DFT results

* AgZrRuRh [F-43m]: r²SCAN density of states within about 0.2 eV of the Fermi level 1.060 states/eV per atom, mean Fermi velocity 2.730 10⁵ m/s, Drude plasma energy (mean over directions) 4.314 eV, resistivity times mean free path, ρλ (mean over directions) 8.512 10⁻¹⁶ Ω m²
* orthorhombic cadmium diphosphide: r²SCAN lattice constant a 9.935 Å, lattice constant b 5.432 Å, lattice constant c 5.201 Å, density 4.127 g/cm³, mean distance to the nearest neighbour 2.299 Å, shortest distance from Cd to its first shell of neighbours 2.553 Å; vs expt.: a = 9.9, b = 5.408, c = 5.171 Å (diffraction, on the paper's own axes), density = 4.19 g/cm³ (α, single crystal, directly measured density)
* yttrium fluorosulfide (YSF) [P-6m2]: GGA-PBEsol highest zone-centre vibration of the computed cell 394.7 cm⁻¹
* Al4AsSb3 [Pmm2], on the lattice of Ga4AsSb3: ωB97X calculated smallest direct gap 5.718 eV
* TiGeO4 [Cmmm]: PET-MAD-S 1.6 (machine-learned potential) mean lattice thermal conductivity at 300 K 20.02 W/(m K), mean lattice thermal conductivity at 300 K with a single isotope of each element 20.34 W/(m K)
* RhTa5 [P4/mmm], -2% isotropic strain within the (001) plane: SCAN+rVV10 calculated band gap 0.00 eV
* CoMgRuSi [F-43m], lattice fixed to that of MgRuRhSi: r²SCAN mean distance to the nearest neighbour 2.572 Å, mean distance from the Co site to its 8 nearest neighbours 2.572 Å
* MnNiTaTi [F-43m]: HSE (remark: doubtful: a missing or small moment may come from starting with too little spin, or none) elastic constant C44 83.42 GPa
* Al2BCo2La [P4/mmm]: PET-OMat-S (machine-learned potential) energy of formation -0.44 eV/atom
* CdNa2S4Sn [I-4], under +2.25% shear between [110] and [001]: GGA-PBEsol lowest optical phonon at the zone centre (negative if imaginary) 67.34 cm⁻¹, mean electronic relative permittivity 4.634, long-wavelength refractive index (mean over directions) 2.153
* FeSi [Pm-3m], at 6 GPa: HSE03 volume 9.8 Å³/atom
* BaMnSbSn [Cmcm]: HSE density of states within about 0.4 eV of the Fermi level 0.292 states/eV per atom, spin polarisation near the Fermi level -6.53 %, largest spin moment on one atom 4.531 μB
* Ag6BaMg4Sr [P6/mmm], +3% isotropic strain within the (10-10) plane: rVV10 density of states within about 0.4 eV of the Fermi level 0.477 states/eV per atom
* HfO6Sn2 [P-31m], uniaxial [0001] strain of +2.4%: DFT-LDA lowest optical phonon at the zone centre (negative if imaginary) 85.42 cm⁻¹
* Pd2Si2Yb [I4/mmm], lattice fixed to that of YbNi2Si2: MACE-MPA-0 (machine-learned potential) lowest optical phonon at the zone centre (negative if imaginary) 123.7 cm⁻¹
* CHf2Mo2N3 [P4/mmm]: GGA-PBEsol lowest optical phonon at the zone centre (negative if imaginary) -192.0 cm⁻¹
* Cs3KSe2 [P-4m2]: MS2 calculated smallest direct gap 2.236 eV
* Hf5Pd3 [P4/mmm]: HSE density of states within about 0.2 eV of the Fermi level 0.536 states/eV per atom, shear modulus (Hill average) 51.45 GPa, Young's modulus (Hill average) 137.5 GPa, elastic constant C11 223.6 GPa, elastic constant C12 96.19 GPa, elastic constant C13 112.6 GPa
* Au2ZnGeTe4 [I-42m]: PET-MAD-S 1.6 (machine-learned potential) elastic constant C44 23.39 GPa, Poisson's ratio (Hill average) 0.362, longitudinal speed of sound in a polycrystal 3.147 km/s, transverse speed of sound in a polycrystal 1.465 km/s, elastic Debye temperature 158.0 K
* 1T-hafnium ditelluride [P-3m1]: rVV10 volume 31.6 Å³/atom
* TiNb2Mn3 [P4/mmm], +0.5% uniaxial strain along [100]: r²SCAN lowest optical phonon at the zone centre (negative if imaginary) 100.7 cm⁻¹
* Au2CaP2Sr [P-3m1]: r²SCAN (remark: without LO-TO splitting) top optical phonon 221 cm-1
* HfInPtRh [F-43m]: r²SCAN volume 17.3 Å³/atom
* Ge2LuTa2 [I4/mmm]: r²SCAN volume 19.0 Å³/atom
* K2MgGeSe4 [I-42m]: vdW-DF2 volume 29.6 Å³/atom
* CdHgSeTe [Cm]: mBJ calculated band gap 0.73 eV
* SrCuGaN [P4/nmm]: HISS+SOC calculated band gap 0.00 eV
* Hf4N4OS [Cmmm]: r²SCAN mean distance from S to its 2 nearest neighbours 2.295 Å
* Al4AsNP2 [P-4m2], lattice fixed to that of Ga4NP2As: SCAN0 calculated smallest direct gap 2.486 eV
* InRbS2 [R-3m]: RPA@r2SCAN energy of formation -1.18 eV/atom
* MoN2Ti3 [Imm2]: mBEEF calculated band gap 0.00 eV
* Cu3AsS4 [P-43m], +1.6% biaxial strain in the (001) plane: GGA-PBEsol lowest optical phonon at the zone centre (negative if imaginary) 80.82 cm⁻¹